Simulation summary

crystal	symmetry	case	theory	remark	result	experiment
La2S2Te	P-3m1	-	r2SCANh	-	computed smallest direct gap 3.129 eV	-
rhombohedral MgSTe3Zn3	R3m	constrained to the CdZn3STe3 lattice	HSE06	-	computed band gap 2.1 eV	-
cubic ScPdCoGa intermetallic	F-43m	-	WC	not the ground state	formation energy -0.6 eV/atom	-
rhombohedral potassium lithium antimonide KLi2Sb	R-3m	-	LDA	-	formation energy -0.6 eV/atom	-
tetragonal NbPt2 intermetallic	I4/mmm	-	PET-MAD-S 1.6 (machine-learned potential)	-	formation energy -0.7 eV/atom	-
tetragonal O4SiSn	I-4	under an applied pressure of 2.5 GPa	r2SCAN	-	lattice constant a 4.975 Å; density 3.660 g/cm³; mean distance to the nearest neighbour 1.675 Å; shortest distance from Si to its first shell of neighbours 1.623 Å; longest distance from Si to its first shell of neighbours 1.623 Å; change in volume -10.83 %	-
tetragonal scandium indium bismuth oxide ScInBiO2	I4mm	(001) biaxial strain, ε = +2.4%	MACE-MPA-0 (machine-learned potential)	without LO-TO splitting	highest zone-center phonon 495 cm-1	-
monoclinic AlGa2SbTe3	Cm	-	r2SCAN	-	mean distance from the Sb site to its 4 nearest neighbours 2.664 Å	-
Au6BSn2	Fm-3m	-	r2SCAN	-	computed band gap 0.0 eV	-
triclinic Bi5O12SbW	P1	(010)-plane biaxial strain: +4.5%, cell clamped out of plane	PBEsol	-	lowest optical phonon at the zone centre (negative if imaginary) 48.64 cm⁻¹; mean electronic relative permittivity 6.208; long-wavelength refractive index (mean over directions) 2.492	-
tetragonal Cd4SSe2Te	P-4m2	-	PBEsol+D3(BJ)-ATM	-	volume 28 Å³/atom	-
tetragonal MgVPd2 intermetallic	P4/mmm	-	HSE06	-	volume 15 Å³/atom	-
PtGe2	Pnnm	+3.6% uniaxial strain along [001], other dimensions held	r2SCAN	-	mean distance to the nearest neighbour 2.534 Å; shortest distance from Ge to its first shell of neighbours 2.533 Å; longest distance from Ge to its first shell of neighbours 2.552 Å	-
trigonal AlIn2PSb2	P3m1	-	PBEsol	-	lowest optical phonon at the zone centre (negative if imaginary) 32.41 cm⁻¹	-
orthorhombic tungsten iridium nickel silicide WIrNiSi3	Pmm2	-	r2SCAN	-	volume 15 Å³/atom	-
monoclinic yttrium bismuth oxide Y3Bi5O4	C2	constrained to the Y3Sc5O4 lattice	r2SCAN+D3(BJ)-ATM	-	density of states within about 0.4 eV of the Fermi level 0.215 states/eV per atom	-
3R β-CuCNS	R3m	-	GW (G0W0@HSE06)	-	computed smallest direct gap 3.919 eV	CuCNS (rhombohedral beta-CuCNS, R3m): smallest direct gap 3.84 eV (film, UV-vis absorption)
TaNbPt2S6Se2	Cm	-3% biaxial strain in the (001) plane	HSE06+D3(BJ)	-	volume 17 Å³/atom	-
In3BP4	R3m	-	GFN1-xTB (tight binding)	-	volume 23 Å³/atom	-
Al2InP3	P3m1	-	LDA	-	computed band gap 1.1 eV	-
orthorhombic scandium tin nitride Sc2SnN3	Immm	-	HSE06	-	formation energy -1.0 eV/atom	-
BeMg3Se4	I-42m	-	PET-MAD-S 1.6 (machine-learned potential)	-	volume 24 Å³/atom	-
δ′-niobium mononitride	P63/mmc	-	r2SCAN	-	density of states within about 0.2 eV of the Fermi level 0.184 states/eV per atom; mean Fermi velocity 4.484 10⁵ m/s	-
monoclinic rubidium gold silver telluride Rb2AuAgTe2	C2/m	-	r2SCAN	-	formation energy -0.8 eV/atom	-
In2Al3P2Sb3	R3m	at 2 GPa	r2SCAN	-	change in volume -3.131 %	-
orthorhombic strontium platinum oxide SrPtO3	Imma	-	r2SCAN0	-	volume 12 Å³/atom	-
cubic Cu3PTe4	P-43m	-	HSE06	without LO-TO splitting	highest zone-center phonon 298 cm-1	-
tetragonal ZrAgGa intermetallic	I4mm	-	PBEsol	-	resistivity at 300 K 16 μΩ cm	-
ScSbO3	C2/m	-	PBEsol	-	lowest optical phonon at the zone centre (negative if imaginary) -113.1 cm⁻¹; mean electronic relative permittivity 5.797; long-wavelength refractive index (mean over directions) 2.408	-
KLi2F3	Immm	+0.8% biaxial strain in the (010) plane	SCAN+rVV10	-	computed smallest direct gap 7.923 eV	-
tetragonal RhCu2Al intermetallic	I4/mmm	-	PBEsol	without LO-TO splitting	highest zone-center phonon 296 cm-1	-
orthorhombic CdHf2Mg2O8Zn	Imm2	-	SevenNet-l3i5 (machine-learned potential)	-	formation energy -2.6 eV/atom	-